Simulation summary

formula  symmetry  case  functional  remark  result  experiment
B20 RhSi  -  neutral point defect Va$_{Rh}$, Si-rich case, periodic cell with 32 atoms  GGA-PBEsol  doubtful: it includes the strain energy of another functional's geometry  ΔE$_{f}$ 0.24 eV  -
AlN  -  point defect Sn$_{Al}$, site fraction 1/18  GGA-PBE  -  net spin magnetization integrated over the cell 0.926 μB; maximum local spin moment 0.458 μB  -
IrRu  -  slab cut parallel to the (0001) plane, thickness ≈ 9 Å, indexed as {0001} in the underlying hexagonal cell, Ag substituted for the outermost Ir  LDA  -  calculated E$_{gap}$ 0.00 eV  -
InGaAl2S6  Cm  -  GGA-PBEsol  -  volume per atom 19.9 Å³ per atom  -
Ti5CP4  C2/m  neutral Ti vacancy (site 3 of 3), 30-atom cell, from the pure elements  GGA-PBEsol  -  ΔE$_{f}$ 4.44 eV  -
WC-type NbN  P-6m2  W substituting for Nb, 1 in 18  GGA-PBEsol  -  DOS near E$_{F}$ (about ±0.4 eV) 0.100 states/eV per atom  -
(110) Au surface  Im-3m  6.9 Å thick film  r²SCAN  -  calculated E$_{gap}$ 0.00 eV  bulk Au (Fm-3m): band gap 0 eV (a metal, no gap)
NiMnCs$_{2}$I$_{6}$  P-3m1  neutral point defect Va$_{I}$, 30-atom host supercell  B3LYP  doubtful  calculated largest energy gap near the Fermi level 1.309 eV  -
(010) NiPtFe$_{2}$ surface  C2/m  8.0 Å thick film  GGA-PBE  -  net magnetic moment μ 1.71 Bohr magnetons per atom  -
AlCuRuNb  Pmmm  neutral point defect Cu$_{Nb}$, 32-atom host supercell  GGA-PBEsol  -  DOS near E$_{F}$ (about ±0.4 eV) 0.513 states/eV per atom  -
Bi2 S1 Se1 Te1  R3m  ultrathin sheet, 2L  HSE06@PBE  doubtful  electron affinity (EA) 5.14 eV  -
AlNbO4  Pnc2  (010) surface, 6.9 Å film  HSEsol  -  electron affinity (EA) 4.44 eV  -
NbVTaTe$_{6}$  Cm  -  r²SCAN+rVV10  doubtful: it includes the strain energy of another functional's geometry  energy of mixing ΔE$_{mix}$ (reference states: Ta$_{2}$NbTe$_{6}$ and V$_{2}$NbTe$_{6}$, both in space group C2/m) 2.031 meV per atom  -
(110) Ni$_{5}$Pt surface  Pmmm  4.2 Å thick film  EAM (force field)  -  surface formation energy 2.08 J/m2  -
BiSnSbTe$_{4}$  -  freestanding sheet  HSE  -  calculated E$_{gap}$ 0.93 eV  -
(11-20) MgBeO$_{2}$ surface  P3m1  4.5 Å thick film  MACE-MPA-0+D3(BJ) (machine-learned potential)  -  surface formation energy 1.18 J/m2  -